Computed values

LDA predicts that ThSnOS2 (P4/nmm) (compare: mixture) has a LDA equilibrium volume of 19.67 A^3/atom and a LDA formation energy of -2.134 eV atom⁻¹.
LDA gives tetragonal BaMo$_3$O$_3$N$_2$ (P$\bar{4}$m2) (compare: mixture) a LDA equilibrium volume of 11.96 A^3/atom, a LDA formation energy of -1.864 eV atom⁻¹ and a LDA max. site moment of 0.00 Bohr magnetons.
LDA predicts that hexagonal Sc$_3$B$_5$C (P$\bar{6}$2m) (compare: elements) has a LDA equilibrium volume of 9.20 A^3/atom and a LDA formation energy of -0.901 eV atom⁻¹.
LDA predicts that antiperovskite CoNi$_3$N (compare: elements) has a LDA equilibrium volume of 9.69 A^3/atom, a LDA formation energy of 0.061 eV atom⁻¹ and a LDA max. site moment of 1.85 Bohr magnetons.
LDA gives cubic bismuth trifluoride (compare: structure) a LDA equilibrium volume of 11.12 A^3/atom and a LDA formation energy of -2.465 eV atom⁻¹. Measurements on it find a volume of 12.10 Å³/atom (295 K, diffraction) and a formation enthalpy of -904 kJ/mol (cubic).
LDA predicts that 2H-LaBr2 (P63/mmc) (compare: mixture) has a LDA equilibrium volume of 31.32 A^3/atom, a LDA formation energy of -1.760 eV atom⁻¹ and a LDA max. site moment of 0.33 Bohr magnetons. When it is measured, the volume is 33.71 Å³/atom (diffraction).
LDA gives cubic YMgPd$_2$ (Fm$\bar{3}$m) (compare: mixture) a LDA equilibrium volume of 17.86 A^3/atom and a LDA formation energy of -0.798 eV atom⁻¹.
LDA gives hexagonal Dy$_3$TiBi$_5$ (P6$_3$/mcm) (compare: mixture) (remark: 4f levels left out) a LDA equilibrium volume of 25.38 A^3/atom and a LDA formation energy of -0.696 eV atom⁻¹.